First-principles data

Formula	Symmetry	Theory	Energy of formation [eV/atom]	lab value
Zn(N3)2	C2	HSE	0.47	Zn(N3)2 (phase not stated): formation enthalpy = 52 kcal/mol (298.15 K)
LuWN2	P-1	r2SCAN+rVV10	-1.22	-
Ta2Co6B	Fm-3m	revTPSS	-0.33	-
TiZnGa2	P4/mmm	r²SCAN	-0.41	-
V3WAl2C2	P3m1	r²SCAN	-0.46	-
KWSbO6	Ima2	r²SCAN	-2.07	-
SrPtGe	Pnma	r²SCAN	-0.85	-
Sr4ZrN4	P-1	r²SCAN	-1.13	-
Y3Pd2	R-3	r2SCAN+rVV10	-0.72	-
AsSeS	C2/m	r2SCAN+rVV10	-0.03	-
Pd2Se3	Pmmn	r2SCAN+rVV10	-0.31	-
Cu2CdSiSe4	Pmn21	HSE	-0.53	-
ordered Ta0.5Nb0.5O2	I41/a	r²SCAN	-2.82	-
Ir2S3	Pbcn	r2SCAN+rVV10	-0.52	formation enthalpy = -234 kJ/mol, or -0.485 eV/atom
BaRhBi2	Cmcm	r²SCAN	-0.66	-
BiScSe3	P21/m	r2SCAN+rVV10	-1.17	-
BaGe2O5	Cmce	r2SCANh	-2.25	-
MgZn2Te3	Cc	r²SCAN	-0.72	-
ZrSiTe	P4/nmm	r2SCAN+D4	-0.91	-
CrUO4	Pbcn	r2SCAN+U	-3.05	-
monoclinic GeP	-	r2SCAN+D4	-0.02	formation enthalpy = -21 kJ/mol, or -0.109 eV/atom (298.15 K)
InGaN2	Pmc21	HSE	-0.21	-
Y4NiAg	F-43m	r²SCAN	-0.25	-
Ga7Te10	R32	r2SCAN+rVV10	-0.39	formation enthalpy = -958 kJ/mol (relying on a tabulated enthalpy of Ga₂Te₃, at 298 K, by the electromotive force method)